First-principles data

As measured, KZnAs (P63/mmc) has a volume of 26.43 Å³/atom (diffraction). When KZnAs [P6_3/mmc, hexagonal] is calculated with r2SCAN, the average volume per atom is 26.2 Å^3/atom.

We ran r2SCAN on Mg3FeO6 [P1, triclinic] and found that its crystallographic density D_x is 3.64 g/cm³, its energy above the lowest-energy combination of other phases is 125 meV per atom and its cohesion energy is 4.79 eV per atom.

When α-LiAlO2 [R-3m, rhombohedral] (gap: G0W0, wavelength: 150, thickness: 500) is calculated with r2SCAN with independent particles and G0W0's gap, the polarization-dependent absorption edge shift is 0.02 eV, the absorption coefficient at 150 nm is 0.00 per μm, the photovoltaic efficiency limit for an absorber thickness of 500 nm is 0.0 %, the high-frequency dielectric constant ε_∞ in the independent-particle approximation is 2.62 and the ν_d is 114.1.

We ran r2SCAN+rVV10 on vacancy-ordered double perovskite Rb2TeCl6 and found that its total magnetic moment per atom is 0.00 μB/atom.

When Cs2RbAu3As2 [R-3m, rhombohedral] is calculated with r2SCAN+rVV10, the crystallographic density D_x is 7.12 g/cm³, the energy above the lowest-energy combination of other phases is 32 meV per atom and the cohesion energy is 3.05 eV per atom.

When a (210) slab of Cd2Si2Sb3P [C2, monoclinic] is calculated with r2SCAN, the specific surface energy is 0.56 J/m².

When Hg2InBi5 [Cm, monoclinic] is calculated with r2SCAN+rVV10, the heat of formation is 0.10 eV per atom.

We ran r2SCAN+U on a (130) slab of NaDyTi2O6 [Imm2, orthorhombic] (remark: perhaps lowered by a distortion) and found that its specific surface energy is 1.11 J/m².